| compound | space group | system | method | V/N [Å3/atom] | experimental value |
|---|---|---|---|---|---|
| CrCl3 | P63/mcm | - | r2SCAN+U+rVV10 | 23.4 | CrCl3 (P3212): volume = 22.60 Å³/atom (diffraction) |
| Ti4Nb13 | I4/m | - | r²SCAN | 17.8 | - |
| ordered Hf₀.₅Zr₀.₅Ni | Amm2, No. 38 | - | PBEsol | 15.9 | - |
| TaScNiO₅ | Cmc2₁, No. 36 | - | PBE | 12.7 | - |
| TiZnLu₂O₆ | R3, No. 146 | - | r²SCAN | 12.0 | - |
| CuLaBaS₃ | Cmcm, No. 63 | - | r2SCAN+rVV10 | 24.8 | - |
| Ba2ZrSe4 | I4/mmm | - | r2SCAN+rVV10 | 31.2 | - |
| NiRb₂I₆ | Fm3̄m, No. 225 | - | r2SCAN+rVV10 | 36.7 | - |
| Ba(OH)F·2H2O | P4/nmm | - | r2SCAN+rVV10 | 10.3 | - |
| CdZnNCl | Pmm2 | - | r²SCAN | 18.7 | - |
| CuNi2S4 | Fd-3m | - | r2SCAN+rVV10 | 15.3 | - |
| Ga₃Pd₂NiLu₃ | P6̄2m, No. 189 | - | r²SCAN | 18.0 | - |
| Os₂SiB₂ | Cmmm, No. 65 | - | r²SCAN | 10.5 | - |
| Sr2PdTl | Fm-3m | - | PBE | 30.3 | - |
| LuLiGe | P6₃/mmc, No. 194 | - | r²SCAN | 18.6 | - |
| WTaZrB₆ | P6₃/mmc, No. 194 | - | r²SCAN | 9.3 | - |
| TbAuIn | P-62m | - | r²SCAN | 22.9 | volume = 22.49 Å³/atom (diffraction) |
| Ti₃K₂F₁₁ | Amm2, No. 38 | - | r2SCAN+U | 16.8 | - |
| Ni7O8 | C2/m | - | r2SCAN+U | 9.4 | - |
| Ir₂KB₂ | I4/mmm, No. 139 | - | PBE | 18.7 | - |
| CoAsTe | Pbca, No. 61 | - | r²SCAN | 18.3 | - |
| AuFeK₂I₆ | P2₁/c, No. 14 | - | r2SCAN+rVV10 | 36.4 | - |
| LiBiNi2O6 | R3 | - | r²SCAN | 10.3 | - |
| Zr₃AgSe₆ | P31m, No. 157 | no spin | r2SCAN+rVV10 | 26.2 | - |